Crystal	Space group	Theory	Remark	Debye temperature derived from elastic moduli [K]	measured
RhPt2Pd8	C2/m, no. 12	DFT (PBEsol)	-	297.0	-
SrGa2S4	I422	DFT (PBEsol)	-	298.0	-
Co6Pd2Ni	C2/m, no. 12	EAM (force field)	-	353.3	-
Hf3Fe	Cmcm, no. 63	SevenNet-0 (machine-learned potential)	-	116.1	-
Ba3Ag4Sn2	C2/m, no. 12	DFT (r2SCAN)	-	146.8	-
NaLiBe2P2	P-3m1, no. 164	DFT (PBEsol)	-	612.8	-
TaW3Nb	Fmm2, no. 42	DFT (r2SCAN)	-	316.5	-
Cu2HPS4	P1, no. 1	DFT (PBEsol)	-	367.9	-
Pd2PtGe2	Cmc21, no. 36	DFT (PBEsol)	-	238.9	-
BaSrIrGa	R3m, no. 160	DFT (PBEsol)	-	111.5	-
orthorhombic RuB2	-	DFT (r2SCAN)	-	778.1	Debye temperature = 720 K (orthorhombic layered, puckered boron honeycomb, calorimetric, low-temperature heat capacity)
Al3Ga3PAs5	R3, no. 146	PET-OMat-S (machine-learned potential)	-	361.6	-
Sc3Hf2ZrN6	C2/m, no. 12	DFT (PBEsol)	-	687.8	-
CsMgKTe2	C2/m, no. 12	DFT (PBEsol)	-	121.1	-
Li2BeGeSe4	I-4, no. 82	DFT (PBEsol)	-	254.8	-
ZnCd2Te3	Cmc21, no. 36	PET-MAD-S 1.6 (machine-learned potential)	-	171.5	-
In2MnZr2S6	C2/m, no. 12	DFT (PBEsol)	not the ground state	280.8	-
Zr2NiIr3	R-3m, no. 166	PET-OMat-S (machine-learned potential)	-	345.1	-
Ta2Pt2AlIn	P-4m2, no. 115	DFT (PBEsol)	-	305.7	-
Y3Sn3Ge	Cmcm	PET-MAD-S 1.6 (machine-learned potential)	-	269.1	-
Ir4Rh4Zn4Al3In	P-42m	DFT (r2SCAN)	-	409.2	-
MnRhCoSi	F-43m, no. 216	DFT (PBEsol)	-	477.7	-
RbLiH2Br4	I222, no. 23	DFT (r2SCAN)	-	150.3	-
CaPdGe2	Cmcm, no. 63	PET-MAD-S 1.6 (machine-learned potential)	-	297.6	-